Calculated properties

With evGW0@r2SCAN, we obtain for CaV2O6 (calcium vanadium oxide) (space group C2/m) a theoretical bandgap energy of 5.76 eV. With rVV10, we obtain for Mo3S3Se2Te (space group P3m1) a theoretical bandgap energy of 0.00 eV. With HSE03, we obtain for CsCdP (cesium cadmium phosphide) (space group P-6m2) a theoretical bandgap energy of 0.78 eV. With rev-vdW-DF2, we obtain for TlSe-type InGaTe2 (-1% equibiaxial strain in (110)) a theoretical bandgap energy of 0.00 eV. Calculations on Na2Mg2PAs (space group P4mm) with HSE06 yield a theoretical bandgap energy of 2.10 eV. Calculations on InGa4As2P3 (space group R3m) with HSE06 yield a theoretical bandgap energy of 1.51 eV. Calculations on BaSr3Cu4Sb4 (space group C2/m) with HSE06 (remark: doubtful) yield a theoretical bandgap energy of 0.44 eV. With PBEsol, we obtain for Zr4SiGe3 (space group Pm) a theoretical bandgap energy of 0.00 eV. With HSE06, we obtain for MgZnS2 (magnesium zinc sulfide) (space group P3m1) (-1.2% equibiaxial strain in (0001)) a theoretical bandgap energy of 3.74 eV. Calculations on LaAu2Pb2 intermetallic (space group I4/mmm) with HSE06 yield a theoretical bandgap energy of 0.00 eV. With HSE06, we obtain for Sc4SiGeS2 (space group I-4m2) a theoretical bandgap energy of 0.00 eV. With GW (G0W0 from HSE06), we obtain for CaCu2SiS4 (space group I-42m) (remark: doubtful: the k-mesh, or the interpolation on it, may be too coarse) a theoretical bandgap energy of 3.06 eV. Calculations on ScSi2 (scandium silicide) (space group P21/m) with AM05 yield a theoretical bandgap energy of 0.00 eV. Calculations on LaInTe2 (space group R3m) (-2% uniaxial strain along [11-20]) with PBEsol yield a theoretical bandgap energy of 0.17 eV. Calculations on SnS2 (tin sulfide) (space group R-3m) (uniaxially strained by +4.5% along [1-100]) with r2SCAN+rVV10 yield a theoretical bandgap energy of 1.31 eV. Experimentally, SnS2 (P-3m1) has a band gap of 2.22 eV (single crystal, n-type, grown by chlorine vapor transport). With HSE06, we obtain for B4Al2N3P3 (space group C222) a theoretical bandgap energy of 0.21 eV. Calculations on Al3NP2 (space group P63mc) (under an applied pressure of 7.5 GPa) with HSE06 yield a theoretical bandgap energy of 0.96 eV. With PBEsol, we obtain for Li2Be2PAs (space group P-6m2) a theoretical bandgap energy of 1.16 eV. Calculations on NbSnS2Se2 (space group P-3m1) (-2.4% equibiaxial strain in (0001)) with r2SCAN+D3(BJ) yield a theoretical bandgap energy of 0.00 eV. With LDA (VWN), we obtain for LuCoSi (lutetium cobalt silicide) (space group P4/nmm) a theoretical bandgap energy of 0.00 eV. Calculations on Li3PSe3S (space group Cm) with HSE06 yield a theoretical bandgap energy of 3.11 eV. Calculations on InNbO4 (space group Pnc2) (-2.4% biaxial strain in the (001) plane) with rev-vdW-DF2 yield a theoretical bandgap energy of 3.44 eV. With HSE06, we obtain for Pb4GeSn3 (space group Cmm2) (+1.2% uniaxial strain along [001]) a theoretical bandgap energy of 0.00 eV. With HSE06, we obtain for Sc3Ti3W2Zn4 intermetallic (space group I4/mmm) a theoretical bandgap energy of 0.00 eV. With r2SCAN0, we obtain for Cd6SSe4Te (space group P3m1) a theoretical bandgap energy of 1.74 eV. With DD-RSH-CAM, we obtain for WTe2 (space group R3m) (+3% biaxial strain in the (0001) plane) a theoretical bandgap energy of 0.79 eV. As measured, WTe2 (1T' monolayer, Pmn21) has a band gap of 0.06 eV (monolayer, film, doped, ARPES). With rSCAN, we obtain for SbAl3P4 (space group P3m1) a theoretical bandgap energy of 0.00 eV. With HISS, we obtain for BaBiAs (barium bismuth arsenide) (space group P21/m) (keeping the BaSbAs lattice) a theoretical bandgap energy of 0.00 eV. Calculations on MgZn2CdTe4 (space group Pm) with RS-DDH yield a theoretical bandgap energy of 2.02 eV. Calculations on Ta2NbAsP2 (space group Amm2) (uniaxially strained by -2% along [001]) with HSE06 yield a theoretical bandgap energy of 0.00 eV. Calculations on PbZnS2 (space group R-3m) with PBEsol0 yield a theoretical bandgap energy of 1.23 eV. With sX-LDA, we obtain for BaBi intermetallic (space group C2/m) a theoretical bandgap energy of 0.00 eV.